Computed values

Compound & Space group & Case & Functional & Result & expt. \\
\hline
SbTe$_{2}$F$_{6}$ & P-1 & H in an interstitial position & the study of a defect (r2SCAN+rVV10, against HSE06's band edges) & formation energy of the defect with the Fermi level at mid-gap, under growth conditions that favour it 0.79 eV & - \\
BaCo$_{3}$N$_{2}$ & P-3m1 & - & r²SCAN & stabilization energy of the lowest collinear or noncollinear state relative to the ferromagnet 21 meV per magnetic atom & - \\
Cs$_{8}$Mo$_{3}$AsO$_{16}$ & P-1 & (10-1) surface plane & r2SCAN+U & H adsorption energy at an anion site -1.57 eV & - \\
KCa$_{4}$Ni$_{4}$Ru$_{8}$P$_{12}$ & Cmmm & - & r²SCAN & density ρ 5.28 g/cm³; E$_{compound}$ − E$_{competing}$ phases 41 meV per atom; atomisation energy per atom 4.96 eV/atom; total DOS at the Fermi energy 0.36 per eV per atom & - \\
CsGaTe$_{2}$ & I-42d & - & r2SCAN+rVV10 & magnetic moment 0.00 μ_B/atom & - \\
AgInTe$_{2}$ & P-4m2 & - & r2SCAN+rVV10 & cell volume per atom 33.4 Å^3/atom & AgInTe2 (I-42d): volume = 33.02 Å³/atom (diffraction) \\
Ba$_{2}$La$_{7}$As$_{3}$S$_{6}$ & I4/mmm & - & r²SCAN & magnetic moment 0.00 μ_B/atom & - \\
Mn₄AlBi₂Sb₂ & P4₂/m & - & r²SCAN & density ρ 7.41 g/cm³; E$_{compound}$ − E$_{competing}$ phases 114 meV per atom; atomisation energy per atom 2.98 eV/atom; total DOS at the Fermi energy 0.30 per eV per atom & - \\